Computed values

crystal & symmetry & case & experimental value & theory & remark & computed energy gap [eV] \\
\hline
ordered HfS0.5Se1.5 & C2/m, No. 12 & 2D sheet, 3-layer stack & bulk HfS0.5Se1.5 (alloy, P-3m1): band gap 1.35 eV (300 K, optical absorption edge) & PBE+D3(BJ) & - & 0.45 \\
Ti4Al3Si4Ge & C2, No. 5 & - & - & r2SCAN & - & 0.00 \\
LaAu2 & - & (110) film, about 8 Å thick, with Zn for the outermost Au & - & r2SCAN & - & 0.00 \\
CuNiTe2 & - & (10-10) film, about 7 Å thick, with Se for the outermost Te & - & PBEsol & - & 0.00 \\
GeSc2Se2Te2 & Imm2, No. 44 & - & - & HSEsol & - & 0.90 \\
RuCoSi2 & P4/mmm, No. 123 & - & - & PBEsol & - & 0.00 \\
wurtzite InSb & P63mc & (10-10) surface, 4.0 Å film & bulk InSb (zincblende, F-43m): band gap 0.18 eV (298 K) & r2SCAN & - & 1.41 \\
ZnGeN2 & P21/c & (010) surface, 9.6 Å film & bulk ZnGeN2 (orthorhombic, Pna21): band gap 3.3 eV (direct) & HSE06@PBE & - & 2.90 \\
tetragonal CsHF2 & - & - & - & HSE06@PBE & - & 8.75 \\
SbAsO4 & P21/m & - & - & PBE0@PBE & - & 5.12 \\
TaNbRu3Co3 & P4mm, No. 99 & - & - & WC & - & 0.00 \\
orthorhombic GeSe & - & 2D sheet, number of layers: 1 & GeSe (Pnma): band gap 1.26 eV (nanostructure, 4 layers, diffuse reflectance) & HSE06@PBE & - & 1.52 \\
VAsBr & P3m1, No. 156 & 2D sheet, 2-layer stack & - & PBE+D3(BJ) & - & 0.00 \\
Al3NPAs & Imm2 & - & - & HSE06@PBE & - & 1.21 \\
ordered Zn0.5Cd0.5InAlO4 & Imm2, No. 44 & - & - & HSE06 & - & 3.37 \\
SrPbZrTiO6 & Pmm2, No. 25 & - & - & mBJ & - & 3.15 \\
B1 PbS (110) & - & 8.3 Å thick film & bulk PbS (Fm-3m): band gap 0.4 eV (298 K) & PBEsol & - & 1.24 \\
Au3In & Pmmn & (100) surface, 7.1 Å film & - & PW91 & - & 0.00 \\
SnO2 & P3121 & - & SnO2 (rutile, P42/mnm): band gap 3.5 eV & HSE06@PBE & - & 3.45 \\
SiAl2 & P-3m1 & (10-10) surface, 12.3 Å film & - & LDA (VWN) & - & 0.00 \\
Si2GeO6 & C222, No. 21 & - & - & HSE06@PBE & - & 6.57 \\
ordered Si0.5Ge0.5O2 & P63mc, No. 186 & - & - & HSE06 & - & 6.01 \\
Nb2Cr2CN (010) & P21/m, No. 11 & 6.1 Å thick film & - & HSE06 & doubtful & 0.00 \\
LiGeNbO5 & Pnma, No. 62 & - & - & PBE0 & - & 5.84 \\
YCl3 & C2/m & sheet, 1 layer & - & HSE06@PBE & - & 6.60 \\
Al12As9SbP2 & Pm, No. 6 & - & - & MS2 & - & 1.62 \\
cotunnite-type CaH2 (100) & - & 14.8 Å thick film & - & PBE & - & 3.13 \\
zinc-blende Si0.5Ge0.5 & F-43m, No. 216 & - & Si0.5Ge0.5 (alloy, amorphous): optical gap 1.45 eV (film, hydrogenated a-Si,Ge:H, about 50 at.% Ge, glow discharge, Tauc plot) & rSCAN & - & 0.77 \\
Bi2O2Se (101) & I4/mmm, No. 139 & 3.7 Å thick film & - & HSE06@PBE & - & 2.42 \\
Ga3Al2P5 & Cm & - & - & LDA & - & 1.41 \\
MnCoSi (001) & Pnma, No. 62 & 10.2 Å thick film & - & PBE & - & 0.00 \\
VReSi4 & - & (100)-cut slab, thickness ≈ 8 Å, indexed as {001} in the underlying tetragonal cell, Sn substituted for the outermost Si & - & PBEsol & - & 0.00 \\